Calculated properties

We ran HSE06@PBE on the (11-20) surface plane of wurtzite CdTe (film thickness 11.5 Å) and found that its ionization potential is 5.76 eV. When CdTe (F-43m) is measured, the ionisation energy is 5.9 eV (photoemission threshold).
When the (010) surface plane of NiPdSi2 (Pmn21) (film thickness 16.0 Å) is calculated with SevenNet-0 (machine-learned potential), the surface energy is 1.14 J/m².
We ran GGA-PBE on the (10-10) surface plane of wurtzite GaN (P63mc) (film thickness 8.4 Å) and found that its ionization potential is 5.65 eV. Experimentally, GaN (P63mc) has an ionisation energy of 7.5 eV (p-type; sum of electron affinity and band gap).
When Sn2ZrGeSi2N8 (Pm) is calculated with HSE06@PBE, the theoretical band gap is 2.49 eV.
When neutral zinc on the cadmium site in Zn2CdS2Se (Imm2) (supercell size: 30 atoms) is calculated with GGA-PBEsol, the mean outward shift of the defect site's first shell of neighbours is -0.153 Å and the largest shift of a host atom is 0.156 Å.
When a neutral Al-on-P antisite (next to 3 Al and 1 In) in InAl4P3As2 (R3m) (40-atom cell) is calculated with AM05 (remark: doubtful), the net spin moment of the cell is 0.217 μB and the largest spin moment on one atom is 0.052 μB.
When GaInAg2O4 (P2/m) is calculated with GGA-PBEsol, the lattice constant a is 5.450 Å, the lattice constant b is 3.130 Å and the lattice constant c is 6.483 Å.
When the (110) surface plane of c-BN (film thickness 6.4 Å) is calculated with MS2, the theoretical smallest direct gap is 2.995 eV. Experiment gives BN (hexagonal (layered), P63/mmc) a smallest direct gap of 6.42 eV (film, 300 K, photocurrent excitation spectroscopy).